DFT results

L11 PtAg in R-3m was studied in DFT (r2SCAN), where its energy of formation equals -0.08 eV/atom. Sr2AsI in R-3m was studied in DFT-PBEsol, where its density equals 4.500 g/cm³, its mean distance to the nearest neighbour equals 3.168 Å, its lattice constant a equals 4.559 Å, its lattice constant c equals 23.19 Å and its mean distance from the As site to its 6 nearest neighbours equals 3.055 Å. ZrTiC in R3m was studied in DFT (r2SCAN), where its energy of formation equals -0.74 eV/atom. Within DFT-PBE, AuScGe in P6₃mc, #186 (external pressure of 2.5 GPa) (remark: doubtful) is found to have a density of states within about 0.2 eV of the Fermi level of 0.175 states/eV per atom. L12 Pt₃Sc was studied in DFT (r2SCAN), where its electrons' mean free path at 300 K equals 8.702 nm. Within DFT (LDA), Al₂GaN₃ in I4/mmm, #139 (ε_biax = -2.25% in the (100) plane) is found to have an energy relative to the unstrained cell of 18.43 meV/atom and a mean in-plane stress, positive in tension of -16.05 GPa. zinc-blende AlAs (ε_biax = -0.8% in the (110) plane) was studied in DFT-PBEsol, where its volume equals 22.6 Å³/atom. In the lab, unstrained AlAs (F-43m) shows a volume of 22.67 Å³/atom (diffraction). Al₂NiRu in P4/mmm, #123 was studied in DFT-PBEsol, where its elastic constant C13 equals 125.9 GPa, its elastic constant C33 equals 338.0 GPa, its elastic constant C44 equals 115.8 GPa, its Poisson's ratio (Hill average) equals 0.262, its longitudinal speed of sound in a polycrystal equals 6.899 km/s and its transverse speed of sound in a polycrystal equals 3.920 km/s. cuprite Cu₂O (external pressure of 12 GPa) was studied in DFT-PBEsol, where its lowest optical phonon at the zone centre (negative if imaginary) equals 51.85 cm⁻¹. alpha-cristobalite SiO2 in P41212 was studied in Vashishta (force field), where its volume equals 13.5 Å³/atom. Measurements on SiO2 (P41212) find a volume of 14.35 Å³/atom (diffraction). Within LDA (VWN), ε-TiH2 in I4/mmm is found to have a density of states within about 0.2 eV of the Fermi level of 0.409 states/eV per atom. Within vdW-DF-C09, WP in P-6m2 is found to have a density of states within about 0.2 eV of the Fermi level of 0.378 states/eV per atom and a mean Fermi velocity of 6.876 10⁵ m/s.